First-principles data

With PBEsol, we obtain for the (0001) β-tritin tetranitride surface (space group P6_3/m, hexagonal) (6.9 Å film) a calculated minimum vertical band gap of 0.230 eV. In the lab, bulk Sn3N4 (γ, spinel, Fd-3m) shows a band gap of 1.55 eV.

Calculations on an ultrathin sheet of tin copper oxide SnCuO2 (space group Cm, monoclinic) (1 layer) with rVV10 yield a formation energy per atom of -0.88 eV/atom.

Calculations on the point defect B_Si (next to 1 Ge and 3 Si) in ordered Si0.5Ge0.5 (space group P-1, triclinic) (1 in 16) with PBE (remark: doubtful: it includes the strain energy of another functional's geometry) yield a substitution energy of 0.74 eV.

Calculations on the point defect Bi_V (site 2 of 2) in C2SiV (space group P3m1, trigonal) (25% Bi) with r2SCAN yield an average distance from the dopant site to its 4 nearest neighbors of 2.439 Å and a per-atom volume change ΔV/V0 of 14.44 %.

Calculations on zinc-blende GaP (space group F-43m) with PET-MAD-S 1.6 (machine-learned potential) yield a polycrystalline P-wave velocity of 5.903 km s⁻¹, a vt (polycrystal) of 3.465 km s⁻¹ and a Debye temperature ΘD from the average sound velocity of 419.8 K. As measured, it has a longitudinal speed of sound of 6.3 km/s, a transverse speed of sound of 3.75 km/s and a Debye temperature of 445 K (cubic, 300 K).

Calculations on the (001) nickel surface (space group Fm-3m, cubic) (5.2 Å film) with PBE yield a net spin moment of 0.70 Bohr magnetons per atom.

With r2SCAN, we obtain for the point defect B_C (site 3 of 3) in C6SiSn5 (space group P31m, trigonal) (1 in 18) a cell parameter a of 6.039 Å, a cell parameter along the c axis of 5.729 Å, an average distance from the dopant site to its 4 nearest neighbors of 2.181 Å and a per-atom volume change ΔV/V0 of 0.815 %.

Calculations on the point defect V_P⁰ in wurtzite aluminum monophosphide (space group P6_3mc, hexagonal) (36-atom cell, P-rich) with PBE (remark: doubtful: it includes the strain energy of another functional's geometry) yield an energy of formation of 4.02 eV.

Calculations on the (010) surface plane of platinum nickel silicide Pt3NiSi4 (space group P2_1/m, monoclinic) (8.8 Å film) with PBEsol yield an electronic DOS in a window of about ±0.2 eV centered on the Fermi energy of 0.373 states/eV per atom.

With PBE+D3, we obtain for B2MgO6Sr2 (space group C2/m, monoclinic) a calculated maximum bandgap in the neighbourhood of the Fermi energy of 4.605 eV and a calculated occupied-unoccupied gap of 4.605 eV. As measured, B2MgO6Sr2 (C2/m) has an optical gap of 7.21 eV (single crystal, UV cut-off edge in transmission).

With PBE, we obtain for the (11-20) surface plane of magnesium zirconium antimonide MgZrSb2 (space group R-3m, rhombohedral) (8.1 Å film) a vacuum work function of 4.23 eV.

With PBE, we obtain for ordered KTa0.5Nb0.5O3 (space group Imm2, orthorhombic) a mean Ta–neighbor distance (6 nearest neighbors) of 2.027 Å.

With PBEsol, we obtain for the (10-10) intermetallic CoNi2Al3 surface (space group P-3m1, trigonal) (7.0 Å film) a vacuum work function of 4.49 eV.

Calculations on the point defect Sn_Ti in MoS2Te2Ti (space group P3m1, trigonal) (1 in 4) with PBE+D2 (remark: doubtful: it includes the strain energy of another functional's geometry) yield a substitution energy of 3.04 eV.

Calculations on Zn substituting for Pd (site 1 of 2) in Pd3Ni4Ge4Si (space group Fmm2) (1 in 6) with r2SCAN yield a substitution energy of 0.78 eV.

With r2SCAN, we obtain for GePt6Si2 (space group P-6, hexagonal) a formation energy per atom of -0.56 eV/atom.